formula	space group	case	method	remark	IP [eV]	expt.
CaAsTe3	#148	2D sheet, 3 layers	HSE06@PBE	-	5.80	-
Ge3SSeTe	#156	(11-20) surface, 4.0 Å film	HSE	-	5.22	-
zinc blende AlAs	-	(110) surface, 16.2 Å film	GGA-PBE	-	5.32	AlAs (F-43m): ionisation energy 6 eV
2H-AlN	-	(10-10) surface, 5.4 Å film	GGA-PBE	-	5.65	AlN (P63mc): ionisation energy 9.5 eV (air-exposed epitaxial film, unchanged after sputter and anneal, synchrotron ARUPS)
In2TeSe	#8	2D sheet, 1 layer	vdW-DF-cx	doubtful	5.56	-
ZrGeO4	I41/a	(001) surface, 10.5 Å film	GGA-PBE	-	7.45	-
WS2	P63/mmc	sheet, 1 layer	rev-vdW-DF2	-	5.88	WS2 (R3m): ionisation energy 5.74 eV (film, 1 layer)
cubic Na3SbSe4	#217	(001) surface, 11.1 Å film	GGA-PBE	-	5.72	-
Sc2O3	#167	(0001) surface, 9.6 Å film	r²SCAN	-	8.39	-
WSSe	#160	2D sheet, 1 layer	LAK	doubtful	5.16	-
Ga2TeSe	P63mc	sheet, 1 layer	PBE+D3(BJ)	doubtful	5.06	-
α-PbO2-type SnO2	Pbcn	(100) surface, 9.6 Å film	PW91	-	7.80	SnO2 (rutile, P42/mnm): ionisation energy 8.5 eV
Ag4GeCS6	#8	(010) surface, 11.8 Å film	GGA-PBE	-	5.46	-
Sc2GaN3	#71	(010) surface, 6.8 Å film	GGA-PBE	-	4.07	-
HfSn3S6Se2	-	2D sheet	rev-vdW-DF2	-	6.60	-
rock salt LiCl	-	(110) surface, 3.6 Å film	GGA-PBEsol	-	6.99	-
HfTiO4	#51	(100) surface, 7.8 Å film	GGA-PBEsol	-	6.80	-
PbSnSeTe	#160	(11-20) surface, 6.6 Å film	GGA-PBEsol	-	4.43	-
stishovite (SiO2)	-	(100) surface, 6.4 Å film	HSE06@PBE	-	10.09	SiO2 (amorphous): ionisation energy 9.4 eV
Cs2GeCl6	-	(111)-oriented slab, about 11 Å thick, with Ag for the outermost Cs	GGA-PBEsol	-	7.17	-
hexagonal Na3Bi	#194	(0001) surface, 19.3 Å film	GGA-PBEsol	-	2.84	-
GeBiSbTe4	-	sheet	GGA-PBEsol	doubtful	5.15	-
Al6C3SeS2	-	(10-10)-oriented slab, about 10 Å thick ({11-20} on the underlying hexagonal axes), with Ga for the outermost Al	SCAN	-	5.16	-
GaAl3P3As	R3m	(11-20) surface, 7.8 Å film	HSE	-	6.02	-